Computed values

At the PBEsol level, thortveitite-type In2Ge2O7 (at 5 GPa) shows a maximum first-shell bond length around germanium of 1.755 Å and a relative change in volume ΔV/V0 of -3.430 %. According to SevenNet-0 (machine-learned potential), the strontium lanthanum indium oxide SrLaInO4 (I4mm) (remark: without LO-TO splitting) has a highest Γ-point phonon frequency of 649 cm⁻¹. According to WC, HfZr3C2N2 (Cm) (+1.5% biaxial strain in the (100) plane) has a N(E) within ~0.2 eV of EF of 0.266 states/eV per atom. At the PBEsol level, Y2Co8GaAl intermetallic (Cmmm) shows a density ρ of 7.544 g/cc, an average nearest-neighbor distance ⟨dNN⟩ of 2.444 Å, a lattice parameter along the a axis of 4.819 Å, a length of lattice vector b of 8.617 Å, a cell parameter along the c axis of 7.909 Å and a d_avg (Co site to first-shell neighbours) of 2.420 Å. According to r2SCAN, the lead titanium zirconium oxide Pb2TiZrO6 (P4/mmm) has a formation energy per atom of -2.6 eV/atom. According to PBEsol, the aluminum niobium oxide AlNbO4 (Pbcn) has a harmonic mean of the directional hole effective masses of 1.433 mₑ, a G_VRH of 116.3 GPa, a modulus of elasticity (Hill average) of 300.6 GPa, a ν (Hill average) of 0.293 and an aggregate compressional wave velocity VP of 8.840 km s⁻¹. At the PBE level, the tantalum niobium carbide TaNbC2 (P-3m1) shows a N(E) within ~0.4 eV of EF of 0.337 states/eV per atom and an energy per atom referenced to the P3m1 atomic arrangement of 1.962 meV per atom. At the SevenNet-0+D3(BJ) (machine-learned potential) level, the yttrium bismuth gallium oxide YBiGa2O6 (R3) shows a cell volume per atom of 12 Å^3/atom. At the EAM (force field) level, AuAg3 intermetallic (Cmmm) (-1.5% uniaxial strain along [001]) shows a strain-induced change in total energy of 1.347 meV per atom and a uniaxial stress σ (positive in tension) of -1.769 GPa. According to SevenNet-0 (machine-learned potential), the lutetium gallium aluminum oxide LuGaAl2O6 (R3) has a C44 of 77.04 GPa, a ν (Hill average) of 0.299, an aggregate compressional wave velocity VP of 6.738 km s⁻¹, a S-wave velocity of the polycrystalline material of 3.608 km s⁻¹ and a θD from the mean sound velocity of 553.4 K. At the PBE level, ZnAl2CSi (P3m1) (at 3 GPa) shows a N(E) within ~0.2 eV of EF of 0.246 states/eV per atom. At the PBE level, RbLaS2 (R-3m) (-2% biaxial strain in the (0001) plane) shows a lowest ω_opt(Γ) (< 0 if imaginary) of 65.20 cm⁻¹. According to PBE, the tin antimonide SnSb (P4/mmm) has a N(E) within ~0.2 eV of EF of 0.559 states/eV per atom. According to SCAN, W2GeSi3 (P2/m) has a computed band gap Eg of 0.0 eV. At the PET-OMAD-S (machine-learned potential) level, the copper gallium aluminum selenide Cu2GaAlSe4 (I-4) (+1.5% uniaxial strain along [100]) shows a strain-induced change in total energy of 0.674 meV per atom and a uniaxial stress σ (positive in tension) of 0.696 GPa. At the PET-MAD-S 1.6 (machine-learned potential) level, Ti2SiGe (Pmmm) (+3% biaxial strain in the (001) plane) shows a cell volume per atom of 15 Å^3/atom. According to PBE+U, the gadolinium nickel silicide GdNi9Si2 (I41/amd) has a net magnetic moment μ of 0.6 μ_B/atom. According to r2SCAN, SbTe (P63/mmc) (started as wurtzite) (remark: doubtful: it includes the strain energy of another functional's geometry) has a formation energy per atom of 0.3 eV/atom. According to PBEsol, the yttrium scandium indium nitride YSc2In3N6 (P3m1) (-1% biaxial strain in the (0001) plane) has a cell volume per atom of 12 Å^3/atom. According to PET-MAD-S 1.6+D3(BJ) (machine-learned potential), 3C-SiC has a cell volume per atom of 10 Å^3/atom. When it is measured, the volume is 10.35 Å³/atom (diffraction). At the PBE level, the manganese aluminum antimonide Mn2AlSb (P21) (-0.8% biaxial strain in the (100) plane) shows a N(E) within ~0.2 eV of EF of 0.496 states/eV per atom, a spin polarization near the Fermi level of -45.91 %, a largest atomic spin magnetic moment of 2.313 Bohr magnetons, a strain-induced change in total energy of 1.222 meV per atom and an avg. in-plane stress (+ = tension) of -1.725 GPa. At the WC level, face-centered cubic Sn shows a N(E) within ~0.2 eV of EF of 0.533 states/eV per atom, an average Fermi velocity of 14.77 10⁵ m/s and an E − E(P63/mmc) of -13.17 meV per atom. At the SevenNet-0 (machine-learned potential) level, Ba2ZnB6O12 (R-3) shows a lowest ω_opt(Γ) (< 0 if imaginary) of 85.18 cm⁻¹. According to HSE06@PBE, the lithium tin tungsten oxide Li2SnWO6 (P4/m) has a computed smallest direct gap of 4.237 eV. At the r2SCAN level, SnPbSSe (Pm) shows a harmonic mean of the directional hole effective masses of 0.345 mₑ. According to PW91, the tantalum niobium nitride TaNb5N6 (P-6m2) (-1.2% biaxial strain in the (0001) plane) has a N(E) within ~0.4 eV of EF of 0.193 states/eV per atom. According to LDA, a two-dimensional (2D) nanosheet of indium selenide InSe (+3% biaxial strain in its plane) has an electron affinity χ of 4.1 eV. According to HSEsol, the lanthanum scandium oxide LaScO3 (P2/m) has a computed band gap Eg of 4.3 eV. In the lab, LaScO3 (Pnma) shows a band gap of 6.0 eV (onset of optical conductivity). At the PBEsol level, In5PAs2Sb2 (Cm) shows a computed band gap Eg of 0.0 eV. According to PBE, the magnesium zinc oxide MgZn2O3 (P3m1) has a cell volume per atom of 12 Å^3/atom. According to PBE+D3(BJ), Al3As2Sb (I-4m2) (-0.75% uniaxial strain along [001]) (remark: doubtful) has a me* of 0.15 mₑ. According to PET-MAD-S 1.6 (machine-learned potential), Rb4GaTaF12 (P-3m1) (remark: without LO-TO splitting) has a highest Γ-point phonon frequency of 676 cm⁻¹.